With hybrid DFT (HSE06), we obtain for tetragonal CaNi2GeSi in P4/nmm an E_f of -0.55 eV atom⁻¹. Calculations on hexagonal Sr3Sb2P in P-62m with DFT (r2SCAN) yield an E_f of -1.18 eV atom⁻¹. With PET-OMat-S (machine-learned potential), we obtain for Au7Ge in Fm-3m (remark: without LO-TO splitting) an ω_max(Γ) of 132 1/cm. With rSCAN, we obtain for tetragonal Ta5Nb3Mn4In4 in I4mm (at 7.5 GPa) a density of electronic states g(E) within roughly 0.4 eV on either side of the Fermi level of 0.620 states/eV per atom. Calculations on cubic ZrRuCoAl in F-43m with DFT (r2SCAN) yield a VRH Poisson's ratio of 0.266, a longitudinal wave velocity of the polycrystalline aggregate of 6.506 km/s, a transverse sound velocity v_t of the polycrystalline aggregate of 3.674 km/s and a θ_D from elastic constants of 498.5 K. Calculations on trigonal Mg2CdZnS4 in P3m1 ((0001) plane strained biaxially by -1.2%) with DFT (r2SCAN) yield a conduction-band effective mass of 0.24 m_e. Calculations on monoclinic K2CaCd2Te4 in C2/m with MACE-MPA-0+D3(BJ) (machine-learned potential) yield an average volume per atom of 33.6 Å3/atom. Calculations on trigonal PbMg7S6Se2 in P3m1 with DFT (PBEsol) yield a lowest Γ-point phonon frequency excluding acoustic modes (imaginary reported as negative) of -28.62 1/cm. Calculations on hexagonal CrGe2 in P6222 with LAK (remark: doubtful) yield a conduction-band effective mass of 2.40 m_e. With MACE-MPA-0+D3(BJ) (machine-learned potential), we obtain for orthorhombic SiClF3 in Cmc21 (at 4 GPa) a lowest Γ-point phonon frequency excluding acoustic modes (imaginary reported as negative) of 25.12 1/cm. With MACE-MPA-0 (machine-learned potential), we obtain for cubic CrFe3S4 in P-43m an average volume per atom of 17.2 Å3/atom. With hybrid DFT (HSE06), we obtain for rhombohedral Pd3GeSe5 in R3 a theoretical bandgap of 0.00 eV. With DFT (PBEsol), we obtain for rhombohedral Ba2LaSbO6 in R-3 ((0001) plane strained biaxially by -1.5%) a static dielectric constant of 25.3. Experimentally, unstrained Ba2LaSbO6 (R-3) has a static permittivity of 15.8 (polycrystal, resonant modes of a filled microwave cavity). Calculations on trigonal PbMgS2 in P3m1 with DFT (r2SCAN) yield a theoretical min. direct gap of 1.882 eV. With DFT (PBEsol), we obtain for triclinic Zr4ZnCdN in P-1 (keeping the Zr4ZnCdO lattice) a theoretical bandgap of 0.00 eV. Calculations on orthorhombic VWIr10 in Imm2 with DFT (PBEsol) yield a density of electronic states g(E) within roughly 0.4 eV on either side of the Fermi level of 0.830 states/eV per atom. With AM05, we obtain for hexagonal RbLiCrO4 in P63 an E_f of -2.10 eV atom⁻¹. With MACE-MPA-0 (machine-learned potential), we obtain for rhombohedral RhCu6 in R-3m an E_f of 0.05 eV atom⁻¹. With optB86b-vdW, we obtain for tetragonal MnRu5Ga4 in P4/mmm (keeping the MnCo5Ga4 lattice) a density of electronic states g(E) within roughly 0.2 eV on either side of the Fermi level of 0.647 states/eV per atom, a spin polarization near the Fermi level of 20.38 % and a highest spin magnetic moment among all atomic sites of 2.192 Bohr magnetons. Calculations on tetragonal Ti3Cu4 in I4/mmm with LDA (VWN) (remark: doubtful: the smearing may have much effect on the result) yield a highest spin magnetic moment among all atomic sites of 0.000 Bohr magnetons. Experiment gives it an ordered moment of 0.17 μB (single crystal, for Ti, 5 K, single-crystal neutron diffraction). Calculations on triclinic MgLiCuSnSTe3 in P1 with LMBJ yield a theoretical min. direct gap of 0.996 eV. Calculations on Mo3Pt5 in P4/mmm with r2SCAN+D3(BJ) yield an E_f of -0.34 eV atom⁻¹. Calculations on RhCoRu2Ni2 in Cm (at 8 GPa) with DFT (LDA) yield a density of electronic states g(E) within roughly 0.4 eV on either side of the Fermi level of 1.457 states/eV per atom, a spin polarization near the Fermi level of -5.03 % and a highest spin magnetic moment among all atomic sites of 0.972 Bohr magnetons. Calculations on tetragonal La2HfN2S2 in I4/mmm with DFT (r2SCAN) (remark: doubtful: it includes the strain energy of another functional's geometry) yield an E_f of -2.23 eV atom⁻¹. With MACE-MPA-0 (machine-learned potential), we obtain for rhombohedral ZrCo5Al2 in R-3m an elastic tensor component C44 of 55.65 GPa, a VRH Poisson's ratio of 0.347, a longitudinal wave velocity of the polycrystalline aggregate of 6.313 km/s, a transverse sound velocity v_t of the polycrystalline aggregate of 3.059 km/s and a θ_D from elastic constants of 438.3 K. Calculations on orthorhombic ZrNiSi3 in Cmmm with DFT (PBEsol) yield a θ_D from elastic constants of 581.8 K. Calculations on monoclinic NaKIn2O2 in Cm with MS-PBEl (remark: doubtful: the gap is so narrow that the bands may be inverted) yield a conduction-band effective mass of 0.42 m_e. Calculations on triclinic C20H14N4 in P-1 (at 3 GPa) with r2SCAN+D3(BJ) yield a theoretical min. direct gap of 2.050 eV. With rev-vdW-DF2, we obtain for CO2 phase III (at 2 GPa) an average volume per atom of 12.4 Å3/atom. In the lab, CO2 (Pa-3) at ambient pressure shows a volume of 14.82 Å³/atom (150 K, diffraction). Calculations on tetragonal Fe4CoPd2Ni in I4/mmm with DFT (r2SCAN) yield a lowest Γ-point phonon frequency excluding acoustic modes (imaginary reported as negative) of 70.35 1/cm. With DFT (r2SCAN), we obtain for ilmenite-type ZnSnO3 in R-3 (+1% uniaxial strain along [0001], other dimensions held) a conduction-band effective mass of 0.22 m_e. Calculations on triclinic Mg4CdHgS6 in P1 with hybrid DFT (HSE06) yield an E_f of -1.19 eV atom⁻¹.